Computed values

| Crystal | Symmetry | Case | Method | Remark | Result | experiment |
|---|---|---|---|---|---|---|
| K3Nb2BiO9 | P-3m1 | - | HSE | - | ΔHf -2.1 eV/atom | - |
| Sc2NiP | Amm2 | - | r²SCAN | without LO-TO splitting | highest-frequency Γ mode without LO–TO splitting 325 1/cm | - |
| Na2IrNi | R3m | - | LDA | - | net spin moment 0.2 μ_B/atom | - |
| LaSc3InN5 | Imm2 | - | PET-OMAD-S (machine-learned potential) | - | ΔHf -1.3 eV/atom | - |
| MgHfF6 | Fm-3m | - | GGA-PBEsol | - | lowest zone-center optical phonon frequency (negative if imaginary) 30.01 1/cm; mean electronic dielectric constant ε∞ 1.984; static refractive index n(0) averaged over directions 1.409; signed birefringence (nε − nω) 0.000 | - |
| Ti2Al3 | Fdd2 | - | r²SCAN | - | density of states within about 0.2 eV of the Fermi energy 0.528 states/eV per atom | - |
| GaB2N2P | I-4m2 | +2.4% biaxial strain in the (001) plane, other dimensions held | GGA-PBEsol | - | ΔE vs. the undeformed cell 15.54 meV/atom; average in-plane stress (σxx + σyy)/2 (tensile > 0) 10.57 GPa | - |
| Ta2TiMoP4 | Pmm2 | - | rev-vdW-DF2 | - | computed band gap 0.0 eV | - |
| iron metagermanate | Pmma | on the lattice of CuGeO3 | r²SCAN+rVV10 | - | mean nearest-neighbour (NN) spacing 1.801 Å; ⟨dNN⟩ (Fe site, 4-fold coordination) 1.985 Å | - |
| Ag2SnCdCl6 | R3 | - | HSE | - | density ρ 4.180 g/cm3; mean nearest-neighbour (NN) spacing 2.670 Å; unit-cell parameter a 6.966 Å; c-axis length 18.71 Å; ⟨dNN⟩ (Sn site, 6-fold coordination) 2.853 Å | - |
| cobalt digermanide | Cmce | -1.5% biaxial strain in the (100) plane | r²SCAN | - | distance from cobalt to the furthest atom in its first coordination sphere 2.547 Å; out-of-plane strain ε⊥ for the (100) orientation 1.099 % | - |
| copper molybdate-III | - | -3% biaxial strain in the (010) plane | HSE | not the ground state | computed band gap 2.8 eV | - |
| La2CuZnAl6 | P4mm | - | PET-OMat-S (machine-learned potential) | - | modulus of rigidity (Hill average) 49.16 GPa; polycrystalline Young's modulus (Hill) 121.2 GPa; C11 132.1 GPa; C12 36.26 GPa; C13 56.43 GPa; C33 119.1 GPa | - |
| MgTiRhIn | F-43m | - | HSE | - | computed Eg (direct) 1.662 eV; directionally averaged hole effective mass (harmonic mean) 0.775 m0 | - |
| LaPt | P63/mmc | - | r²SCAN | - | density of states within about 0.2 eV of the Fermi energy 0.544 states/eV per atom; Fermi-surface average of vF 5.561 10⁵ m/s; ħω_p (directional average) 4.494 eV; unscreened plasma energy in the basal plane 3.788 eV; c-axis Drude plasma frequency 5.646 eV; (ρλ)_avg over directions 15.39 10⁻¹⁶ Ω m² | - |
| BaZnGe | P4/nmm | - | HSE | - | cell volume per atom 27 Å^3/atom | BaZnGe (P63/mmc): volume 27.68 Å³/atom (diffraction) |
| InGa2N3 | Imm2 | - | r²SCAN | - | cell volume per atom 13 Å^3/atom | - |
| Sc6Sb2PS3 | C2/m | - | r²SCAN+SOC | - | cell volume per atom 20 Å^3/atom | - |
| LiGaSSe | I212121 | -3% biaxial strain in the (010) plane | GGA-PBEsol | - | ΔE vs. the undeformed cell 7.849 meV/atom; average in-plane stress (σxx + σyy)/2 (tensile > 0) -2.045 GPa | - |
| TaNbPt2 | C2/m | - | HSE | without LO-TO splitting | highest-frequency Γ mode without LO–TO splitting 232 1/cm | - |
| MgYScNi2 | I-4m2 | on the lattice of MgYScPt2 | r²SCAN | - | density of states within about 0.2 eV of the Fermi energy 0.837 states/eV per atom | - |
| VHf2S3Se3 | P3m1 | - | r²SCAN+rVV10 | - | net spin moment 0.1 μ_B/atom | - |
| Hf3NbC4 | P4/mmm | on the lattice of Hf3ZrC4 | GGA-PBEsol | - | density of states within about 0.2 eV of the Fermi energy 0.220 states/eV per atom | - |
| Sr2PtO4 | Cmmm | - | GGA-PBEsol | doubtful | mean electronic dielectric constant ε∞ 4.345; static refractive index n(0) averaged over directions 2.085 | - |